Mn6Ni2CN [P4/mmm, tetragonal] / PBE / net magnetic moment 1.71 μB/atom
ruthenium nitride [P-62m, hexagonal], on the lattice of TaN / r2SCAN / net magnetic moment 0.40 μB/atom
MnCoAs4 [P2/m, monoclinic], -2% biaxial strain in the (001) plane / LDA / net magnetic moment 0.12 μB/atom
Au2CrF6 [P42/mnm, tetragonal] / PBE+U / net magnetic moment 0.22 μB/atom
Cu3Au-type Pt3Mn / LDA / net magnetic moment 1.03 μB/atom; vs observed: saturation moment per atom 1.01 μB
L12 WCo3 / PBEsol / net magnetic moment 0.14 μB/atom
A-gadolinium oxide, -4.5% uniaxial strain along [1-100] / r2SCAN / net magnetic moment 2.80 μB/atom
Co2PtPd5 [P4/mmm, tetragonal] / PBEsol / net magnetic moment 0.74 μB/atom